{"formula": "CdSnO2", "sg": "P4mm", "xc": "PBEsol+D3", "mean atomic volume [Å3/atom]": 16.2}
{"formula": "YSeH", "sg": "P-6m2", "xc": "DFT (PBE)", "mean atomic volume [Å3/atom]": 16.7}
{"formula": "Sc2TiAlO6", "sg": "Fm-3m", "xc": "DFT (PBEsol)", "mean atomic volume [Å3/atom]": 10.2}
{"formula": "VC", "sg": "P-6m2", "case": "+1% equibiaxial strain in (0001)", "xc": "r2SCAN meta-GGA", "mean atomic volume [Å3/atom]": 9.4, "measured": "unstrained VC (Fm-3m): volume = 9.14 Å³/atom (diffraction)"}
{"formula": "MnCo3PtNi3", "sg": "P-4m2", "xc": "vdW-DF-cx", "mean atomic volume [Å3/atom]": 11.2}
{"formula": "Mg2ZnO3", "sg": "I4/mmm", "case": "+0.75% equibiaxial strain in (001)", "xc": "rigid-ion Morse (force field)", "mean atomic volume [Å3/atom]": 9.5}
{"formula": "rock-salt CsH", "sg": "Fm-3m", "xc": "PET-OMat-S (machine-learned potential)", "mean atomic volume [Å3/atom]": 33.5, "measured": "volume = 32.40 Å³/atom (diffraction)"}
{"formula": "MnBr2", "sg": "P42/mnm", "xc": "rev-vdW-DF2", "remark": "not the ground state", "mean atomic volume [Å3/atom]": 26.6}
{"formula": "CaPbPt3O8", "sg": "R3m", "case": "+1.5% uniaxial deformation along [11-20]", "xc": "PET-OMat-S (machine-learned potential)", "mean atomic volume [Å3/atom]": 14.4}
{"formula": "YGa2AlN4", "sg": "P-42m", "xc": "PET-OMat-S (machine-learned potential)", "mean atomic volume [Å3/atom]": 13.0}
{"formula": "Sr2RuSnO6", "sg": "I4/m", "xc": "DFT (PBEsol)", "mean atomic volume [Å3/atom]": 12.7}
{"formula": "B2 CoFe", "xc": "EAM (force field)", "mean atomic volume [Å3/atom]": 11.4, "measured": "volume = 11.66 Å³/atom (diffraction)"}